thenardite-type Ag$_2$SO$_4$ | HSEsol | formation energy -0.98 eV per atom; vs lab value: formation enthalpy -716 kJ/mol (298.15 K, evaluated thermochemical table)
RbBiGeS$_4$ (P2$_1$/c) | r²SCAN+D3 | volume 27.0 Å³ per atom; vs lab value: volume 27.41 Å³/atom (153 K, diffraction)
FeSi-type OsSi | MACE-MPA-0 (a learned potential that was trained on PBE), at its own relaxed structure and not DFT's | formation energy -0.38 eV per atom; vs lab value: formation enthalpy -65.2 kJ/mol (298 K)
T′-Nd$_2$CuO$_4$ | r²SCAN, harmonic (remark: without LO-TO splitting) | highest zone-center phonon 514 cm⁻¹; vs lab value: highest zone-centre phonon 511 cm⁻¹ (tetragonal T' structure, single crystal, infrared reflectivity)